Computed values

TaVN2 (space group Cm), C substituting for N (site 2 of 6), 16.7% C by r2SCAN → lattice parameter a 10.18 Å, cell length b 5.631 Å, lattice constant c 5.094 Å, mean dopant–neighbour distance over the 5 closest atoms 2.086 Å, relative change in volume per atom 0.800 %
TiSi (space group Cmmm), (100) surface, 3.6 Å film by r2SCAN+rVV10 (remark: doubtful: it includes the strain energy of another functional's geometry) → E_surf 1.86 J/m^2
ScInAl2O6 (space group R3) by SevenNet-l3i5 (machine-learned potential) → Hill shear modulus 91.96 GPa, VRH Young's modulus 234.5 GPa, highest zone-center phonon frequency of the computed cell 671.1 1/cm, mixing enthalpy with respect to R3c InAlO3 and R3c ScAlO3 4.036 meV atom⁻¹, Poisson's ratio from the Hill-averaged bulk and shear moduli 0.275, speed of sound (longitudinal, polycrystalline) 7.705 km/s
rock-salt CsBr (space group Fm-3m), (001) surface, 7.2 Å film by PBEsol → EA 1.32 eV
W2S3Se (space group P3m1), phosphorus-on-sulfur substitution (site 3 of 3), 1/12 substitution by PBE+D3(BJ) → substitution energy 1.71 eV
Al2Cu (space group P-3m1), cobalt-on-copper substitution, 1/9 substitution by TPSS (remark: doubtful: it includes the strain energy of another functional's geometry) → substitution energy -0.30 eV
V4Co2Ni2Si3Ge (space group Fmm2) by PBE (remark: doubtful) → density of electronic states g(E) within roughly 0.4 eV on either side of the Fermi level 0.714 states/eV per atom, electron spin polarization in an energy window around EF 48.42 %
BaCu2As2 (space group I4/mmm), (1 0 1) facet, 11.8 Å slab by PBE → work function 4.37 eV
TiNiSi2 (space group P4/mmm), neutral nickel vacancy, 32-atom supercell by PBEsol → density of electronic states g(E) within roughly 0.4 eV on either side of the Fermi level 0.474 states/eV per atom
FeB2 (space group Pnma), (1 0 0) facet, 4.8 Å slab by LAK (remark: doubtful: it includes the strain energy of another functional's geometry) → E_surf 2.49 J/m^2
Sb6SeTe8 (space group P1), neutral tellurium vacancy (site 2 of 8), 30-atom supercell by PBE → average displacement of first-nearest-neighbor atoms away from the defect site -0.113 Å, maximum atomic displacement in the host lattice 0.751 Å
WMoN2 (space group P63/mmc), neutral N vacancy, 32-atom cell, from the pure elements by MACE-MPA-0 (machine-learned potential) → ΔEf 1.48 eV
Na2Ge2Se5 (space group Cmcm), phosphorus-on-selenium substitution (site 2 of 5), 1/20 substitution by PET-MAD-S 1.6 (machine-learned potential) → substitution energy 2.39 eV
CaCdGeP2 (space group P63mc), Ag substituting for Cd, 1 in 6 by PBEsol (remark: doubtful) → M_tot per cell 0.456 μB, maximum local spin moment 0.029 μB
SnSSe (space group Cm), sheet, 2 layers by PBEsol+D3(BJ) → computed lowest direct bandgap 0.770 eV
In2SbAs (space group Cm), (0 1 0) facet, 13.4 Å slab by LDA → valence band maximum below the vacuum level 4.75 eV
Ga2AlSbAs2 (space group I-4m2), (1 0 0) facet, 6.2 Å slab by optB88-vdW (remark: doubtful: it includes the strain energy of another functional's geometry) → E_surf 0.72 J/m^2
NaAgSe (space group P4/nmm), neutral Ag-on-Na antisite, 24-atom cell, from the pure elements by AM05 (remark: doubtful: it includes the strain energy of another functional's geometry) → ΔEf 1.54 eV
β-brass (CuZn) (space group Pm-3m), (110) surface, 10.5 Å film by PBE → work function 4.64 eV
Pb2ZrTiO6 (space group P4mm), In substituting for Pb, 1 in 6 by PBE → computed occupied-unoccupied gap 0.323 eV
CuPt-ordered GaAlAs2, (11-20) facet, 4.0 Å slab by PBE → EA 3.75 eV
Ga2PSb (space group R-3m) by PET-OMat-S (machine-learned potential) → enthalpy of formation -0.01 eV/atom
Hg2AsI (space group R3m), (11-20) facet, 8.9 Å slab by LDA → avg. NN distance rNN 2.567 Å, height difference between the highest and lowest nuclei in the film 7.349 Å, shortest interatomic distance d_min 2.460 Å
Mg2Sc2AlGaO8 (space group Pm) by SevenNet-l3i5 (machine-learned potential) → enthalpy of formation -2.89 eV/atom
Hf3Ti3NiAl2 (space group Amm2) by LDA → computed band gap 0.00 eV
BIBO (BiB3O6) by PBEsol → computed maximum gap around the Fermi energy 3.906 eV, computed occupied-unoccupied gap 3.906 eV [lab value: band gap = 4.55 eV (single crystal)]
NiAgCu2 (space group P2_1/m) by r2SCAN+rVV10 (remark: doubtful: it includes the strain energy of another functional's geometry) → enthalpy of formation 0.18 eV/atom
ε-MoO3, nitrogen-on-oxygen substitution (2-fold site), with 4.17% nitrogen by rev-vdW-DF2 → M_tot per cell 1 μB, maximum local spin moment 0.497 μB
2H-WSe2 (space group P6_3/mmc), chlorine-on-selenium substitution, 1/16 substitution by PBEsol (remark: doubtful: the cell may not be fully relaxed) → M_tot per cell 0.203 μB, maximum local spin moment 0.044 μB
In2AlPAs2 (space group Cm), (0 1 0) facet, 4.2 Å slab by PBEsol+D3(BJ) (remark: doubtful: it includes the strain energy of another functional's geometry) → E_surf 0.79 J/m^2
Co2HfSi2 (space group I4/mmm) by PBE (remark: doubtful: it includes the strain energy of another functional's geometry) → enthalpy of formation -0.73 eV/atom
HfZrSiGe (space group Pmn2_1), (1 0 0) facet, 5.7 Å slab by PBEsol → avg. NN distance rNN 2.574 Å, height difference between the highest and lowest nuclei in the film 4.102 Å, shortest interatomic distance d_min 2.470 Å